Calculated properties

Within PBEsol, TaW4Cr4 (space group I4/mmm) (at 12 GPa) is found to have a DOS near E_F (about ±0.2 eV) of 0.548 states/eV per atom.

Within r2SCAN, hexagonal LaAgPb (space group No. 186) is found to have a DOS near E_F (about ±0.2 eV) of 0.170 states/eV per atom, a Voigt–Reuss–Hill shear modulus of 34.70 GPa, a Hill Young's modulus E_H of 87.86 GPa, a C11 of 117.1 GPa, a C12 of 55.15 GPa and a C13 of 37.40 GPa.

rhombohedral Mg4HgTe5 (space group No. 166) was studied in LDA, where its DOS near E_F (about ±0.2 eV) equals 0.277 states/eV per atom.

hexagonal Sc2ZrO (space group No. 194) was studied in r2SCAN, where its DOS near E_F (about ±0.2 eV) equals 0.797 states/eV per atom.

monoclinic Zr4N3 (space group No. 12) was studied in r²SCAN+SOC, where its DOS near E_F (about ±0.2 eV) equals 0.360 states/eV per atom.

Within HSE06, cubic BaPd5 (space group No. 216) is found to have a DOS near E_F (about ±0.2 eV) of 0.622 states/eV per atom.

trigonal TiIrCuAl5 (space group No. 156) was studied in MS2, where its DOS near E_F (about ±0.2 eV) equals 0.359 states/eV per atom.

cubic Cr3Sn (space group No. 223) (cell parameters taken from Cr3Al) was studied in BEEF-vdW, where its DOS near E_F (about ±0.2 eV) equals 0.832 states/eV per atom, its Voigt–Reuss–Hill shear modulus equals 136.0 GPa, its Hill Young's modulus E_H equals 359.3 GPa, its C11 equals 577.3 GPa, its C12 equals 213.4 GPa and its C44 equals 111.8 GPa.

cubic erbium monophosphide (space group No. 225) (biaxially strained by +3.6% in the (110) plane, cell otherwise fixed) was studied in PBEsol (remark: not the ground state), where its DOS near E_F (about ±0.2 eV) equals 3.017 states/eV per atom, its mean carrier speed at the Fermi energy equals 0.803 10⁵ m/s, its spin polarization ratio near the Fermi energy equals -89.91 %, its maximum spin magnetic moment on a single atom equals 2.667 μ_B, its E_strain equals -4.934 meV/atom and its half-trace of the in-plane stress tensor (compression negative) equals 5.623 GPa. Experimentally, unstrained ErP (Fm-3m) has an ordered moment of 5.7 μB (powder, for Er, neutron diffraction).

Within MS2, cubic Ti6AgAu (space group No. 200) is found to have a DOS near E_F (about ±0.2 eV) of 1.039 states/eV per atom.

cubic Cs2NbI6 (space group No. 225) (under biaxial strain of -2.4% in the (110) plane) was studied in LDA (remark: doubtful: a missing or small moment may come from starting with too little spin, or none), where its DOS near E_F (about ±0.2 eV) equals 1.036 states/eV per atom.

Within r2SCAN, orthorhombic CoPt3Ni3 (space group No. 44) (cell parameters taken from CoAu3Ni3) is found to have a DOS near E_F (about ±0.2 eV) of 1.083 states/eV per atom, a spin polarization ratio near the Fermi energy of -69.31 % and a maximum spin magnetic moment on a single atom of 2.198 μ_B.

Within PBEsol, orthorhombic Ni2AgCu5 (space group No. 25) ([100] axis strained uniaxially by -3%) is found to have a DOS near E_F (about ±0.2 eV) of 0.508 states/eV per atom, an E_strain of 6.171 meV/atom and a uniaxial stress (tension positive) of -5.931 GPa.

Within HSE06, Fe5Ir (space group Amm2) is found to have a DOS near E_F (about ±0.2 eV) of 0.458 states/eV per atom and a spin polarization ratio near the Fermi energy of -38.11 %.

Within r2SCAN, tetragonal HfTiNbSn (space group No. 99) (biaxially strained by +1.6% in the (001) plane, cell otherwise fixed) is found to have a DOS near E_F (about ±0.2 eV) of 0.655 states/eV per atom, a mean carrier speed at the Fermi energy of 3.837 10⁵ m/s, an E_strain of 8.679 meV/atom and a half-trace of the in-plane stress tensor (compression negative) of 4.296 GPa.

orthorhombic La4PSbAs2 (space group No. 65) (under biaxial strain of -0.75% in the (001) plane) was studied in HSE06, where its DOS near E_F (about ±0.2 eV) equals 0.043 states/eV per atom.

orthorhombic In3Te (space group No. 44) was studied in LDA, where its DOS near E_F (about ±0.2 eV) equals 0.333 states/eV per atom and its mean carrier speed at the Fermi energy equals 8.964 10⁵ m/s.

Within HSE03, tetragonal LaCoAl6 (space group No. 123) (cell parameters taken from LaCoGa6) is found to have a DOS near E_F (about ±0.2 eV) of 0.342 states/eV per atom, a Voigt–Reuss–Hill shear modulus of 58.87 GPa, a Hill Young's modulus E_H of 147.6 GPa, a C11 of 178.5 GPa, a C12 of 44.98 GPa and a C13 of 64.14 GPa.

monoclinic TaTiPtSe6 (space group No. 8) (at p = 2 GPa) was studied in TM, where its DOS near E_F (about ±0.2 eV) equals 0.521 states/eV per atom.

A freestanding sheet of TaMoS2Se2 (uniaxial strain ε_xx = +1%, x ∥ shortest lattice vector) was studied in HSE06, where its DOS near E_F (about ±0.2 eV) equals 0.259 states/eV per atom, its E_strain equals 1.643 meV/atom and its in-plane uniaxial stress (+ tensile, − compressive) equals 1.242 N/m.

Within TPSS, rhombohedral Sr2Rh3Pt (space group No. 166) (at p = 2.5 GPa) is found to have a DOS near E_F (about ±0.2 eV) of 0.849 states/eV per atom.

ScHfNi4Si2 (space group Amm2) was studied in r2SCAN, where its DOS near E_F (about ±0.2 eV) equals 0.458 states/eV per atom, its Voigt–Reuss–Hill shear modulus equals 88.25 GPa, its Hill Young's modulus E_H equals 226.2 GPa, its Poisson's ratio ν_H in the Hill approximation equals 0.281, its polycrystalline P-wave velocity equals 6.039 km/s and its polycrystalline shear wave velocity equals 3.331 km/s.

Within LDA, rhombohedral Hf2V3Co (space group No. 166) (at p = 10 GPa) is found to have a DOS near E_F (about ±0.2 eV) of 0.846 states/eV per atom.

Within WC, hexagonal Mn3ZnGe2 (space group No. 191) (cell parameters taken from Mn3SnGe2) is found to have a DOS near E_F (about ±0.2 eV) of 0.806 states/eV per atom, a spin polarization ratio near the Fermi energy of -14.04 % and a maximum spin magnetic moment on a single atom of 2.209 μ_B.